Calculated properties

* orthorhombic Cu₂GeSe₃: DFT (PBEsol) mean atomic volume 21.2 Å3/atom; vs measured: Cu2GeSe3 (Cc): volume 21.48 Å³/atom (293 K, diffraction)
* Sc₃PtZn₃Si₂ (P6̄2m): PET-MAD-S 1.6 (machine-learned potential) mean atomic volume 16.8 Å3/atom
* Hf₂PtS₄Se₂ (P3m1): rev-vdW-DF2 mean atomic volume 22.1 Å3/atom
* InAl₅Sb₆ (R3): PET-OMAD-S (machine-learned potential) mean atomic volume 29.9 Å3/atom
* HfGeO₄ (Cmmm), +2% biaxial strain parallel to (001): vdW-DF-cx mean atomic volume 11.3 Å3/atom; vs measured: unstrained HfGeO4 (I41/a): volume 10.34 Å³/atom (diffraction)
* SrPb₄ (I4/mmm): DFT (r2SCAN) mean atomic volume 35.5 Å3/atom
* SrCdZn2In (Imm2): r²SCAN+SOC mean atomic volume 23.6 Å3/atom
* SrSeS (Cmcm): vdW-DF3-opt1 mean atomic volume 26.2 Å3/atom
* InAl3P4 (P-4m2): WC mean atomic volume 21.6 Å3/atom
* VRu₂Si (Fm3̄m), at p = 7.5 GPa: DFT-LDA (remark: not the ground state) mean atomic volume 12.2 Å3/atom
* CaTlI3 (P21/m): vdW-DF3-opt1 mean atomic volume 39.9 Å3/atom
* ordered In₀.₇₅Al₀.₂₅P₀.₇₅As₀.₂₅ (Pmm2): DFT (PBEsol) mean atomic volume 24.7 Å3/atom
* ε-TiO, -2.4% biaxial strain parallel to (101̄0): hybrid DFT (HSE06) mean atomic volume 9.8 Å3/atom; vs measured: unstrained TiO (Fm-3m): volume 9.11 Å³/atom (diffraction)
* BaIrAsO6 (P312): MACE-MPA-0+D3(BJ) (machine-learned potential) mean atomic volume 14.7 Å3/atom
* Mn₂InGe (P4/mmm): rev-vdW-DF2 mean atomic volume 14.6 Å3/atom
* ZrMoN (Pmn2₁): DFT (PBEsol) mean atomic volume 13.5 Å3/atom
* Rb₂ThAu₂S₄ (C2/m): MACE-MPA-0+D3(BJ) (machine-learned potential) mean atomic volume 25.6 Å3/atom
* HfTiZr2N (Pmmm): hybrid DFT (HSE06) mean atomic volume 17.4 Å3/atom
* Na₂CdGeSe₄ (I4̄): DFT (r2SCAN) mean atomic volume 28.6 Å3/atom
* stannite-type Cu₂ZnGeSe₄, -1% biaxial strain parallel to (001): DFT (PBEsol) mean atomic volume 21.2 Å3/atom; vs measured: unstrained Cu2ZnGeSe4 (I-42m): volume 21.73 Å³/atom (diffraction)
* MgHgZn2S4 (R3m), +1.2% biaxial strain in the (0001) plane: DFT-LDA mean atomic volume 21.3 Å3/atom
* Pd₆Ge₂S (P6̄2m): MACE-MPA-0 (machine-learned potential) (remark: doubtful: it relaxed to a cell whose proportions differ from the given one's by over 8%) mean atomic volume 15.4 Å3/atom
* RhSn (P6₃/mmc): HISS mean atomic volume 18.6 Å3/atom; vs measured: RhSn (P213): volume 16.92 Å³/atom (diffraction)
* Cu₂ZnSnS₄ (P4̄2m): optB86b-vdW mean atomic volume 20.0 Å3/atom; vs measured: Cu2ZnSnS4 (I-4): volume 20.02 Å³/atom (293 K, diffraction)
* ordered IrPTe₀.₇₅S₀.₂₅ (R3), -3% biaxial strain parallel to (0001): DFT (PBEsol) mean atomic volume 16.8 Å3/atom
* Mg2STe (P3m1): PET-OMAD-S (machine-learned potential) mean atomic volume 27.5 Å3/atom
* Sr3Ga2S6 (I4/mmm): SCAN+rVV10 mean atomic volume 23.6 Å3/atom
* Al₆PAs₅ (P4̄m2): GFN1-xTB (tight binding) mean atomic volume 21.6 Å3/atom
* GaSbSe₄ (P4̄2c): optB88-vdW mean atomic volume 33.1 Å3/atom
* MnHfBr₆ (R3̄): HISS mean atomic volume 29.2 Å3/atom
* Ag₂CuAsO₄ (I4̄): MACE-MPA-0 (machine-learned potential) mean atomic volume 14.7 Å3/atom
* Zr4GaZnC2 (P-6m2): hybrid DFT (HSE06) mean atomic volume 17.1 Å3/atom